DFT (LDA) predicts that AlB₂N₃ (Cmcm, no. 63) has a calculated smallest direct gap of 2.635 eV.
In experiments on unstrained C (Fd-3m), the smallest direct gap is 7.3 eV (ultraviolet reflectance with Kramers-Kronig analysis). GW (G0W0@PBE) predicts that lonsdaleite (C) (P63/mmc) (-0.8% biaxial strain in the (0001) plane) has a calculated smallest direct gap of 6.778 eV.
DFT (PBE) predicts that a sheet of WTeSe (+1.5% biaxial strain in its plane) has a calculated smallest direct gap of 1.138 eV.
DFT (r2SCAN) predicts that SnGe₄C (P2₁, no. 4) has a calculated smallest direct gap of 0.674 eV.
revPBE gives Cd4SSe2Te (Pmm2) (+1% uniaxial strain along [010]) a calculated smallest direct gap of 0.632 eV.
DFT (PBEsol) gives MgZnSnSe₄ (I4̄, no. 82) (under +2.25% shear between [001] and [100]) a calculated smallest direct gap of 1.153 eV.
DFT (PBE) gives an atomically thin sheet of germanium selenide (GeSe) (uniaxial ε = +0.75% along the shortest lattice translation) a calculated smallest direct gap of 0.899 eV.
HSE06@PBE predicts that TaNbO₅ (P2/m, no. 10) has a calculated smallest direct gap of 4.618 eV.
HSE06@PBE predicts that GeSiO4 (I-4) (+0.75% biaxial strain in the (110) plane) has a calculated smallest direct gap of 6.382 eV.
hybrid DFT (HSE06) predicts that Au3PS4 (Pmn21) has a calculated smallest direct gap of 2.225 eV.
DFT (PBEsol) predicts that an atomically thin sheet of BiSbSeTe₂ has a calculated smallest direct gap of 1.015 eV.
HSE06@PBE predicts that ordered Sn₀.₅GeSi₁.₅N₄ (Pm, no. 6) ([010] axis strained uniaxially by +2%) has a calculated smallest direct gap of 3.756 eV.